* ZrNbO₄ [P4̄m2], +1.2% biaxial strain in the (001) plane: PBEsol E_strained − E_unstrained 5.377 meV/atom, avg. in-plane stress (+ = tension) 6.912 GPa
* TaK₂SbO₆ [P4/mmm]: HSE03 calculated lowest direct band-gap energy E_dir 2.753 eV
* BiCuOTe [P4/nmm], +1% biaxial strain in the (001) plane: PBE unit-cell edge length a 4.101 Å, c lattice constant 9.627 Å, calculated density 8.534 g/cm³, average nearest-neighbor distance 2.527 Å, smallest first-neighbour distance of bismuth 2.382 Å, maximum first-shell bond length around bismuth 2.382 Å; vs experiment: unstrained BiCuOTe (P4/nmm): a = 4.041, c = 9.524 Å
* CdS [P6₃mc], on the lattice of CdSe: PBE lowest Γ-point phonon frequency excluding acoustic modes (imaginary reported as negative) 49.33 cm-1
* ReMoO6, sheet: PBE (remark: doubtful) workfunction 6.06 eV
* PbSrCl₄ [P4/nmm]: HSE06@PBE calculated lowest direct band-gap energy E_dir 4.567 eV
* Co3PtSiGe [Pm]: PBE calculated density 10.65 g/cm³, average nearest-neighbor distance 2.362 Å, unit-cell edge length a 5.207 Å, lattice constant b 3.817 Å, c lattice constant 7.413 Å, conventional unit cell angle β 90.25 degrees
* MoCr2Si6 [C222], -2.4% biaxial strain in the (001) plane: HSE06 calculated lowest direct band-gap energy E_dir 1.339 eV
* ordered CoNiAs₁.₅P₀.₅ [Pmm2], at 15 GPa: PBEsol unit-cell edge length a 3.439 Å, lattice constant b 4.809 Å, c lattice constant 5.910 Å, calculated density 8.343 g/cm³, average nearest-neighbor distance 2.277 Å, smallest first-neighbour distance of nickel 2.292 Å
* TiWO₄ [Cmmm]: PBEsol (remark: doubtful: it includes the strain energy of another functional's geometry) ΔE_f -2.52 eV/atom
* MoSi2-type Au₂Al, on the lattice of MnAu2: PET-OMat-S (machine-learned potential) lowest Γ-point phonon frequency excluding acoustic modes (imaginary reported as negative) 76.90 cm-1
* TlMn₂V [Fm3̄m]: BLYP (remark: doubtful) mean atomic volume 16.8 Å³/atom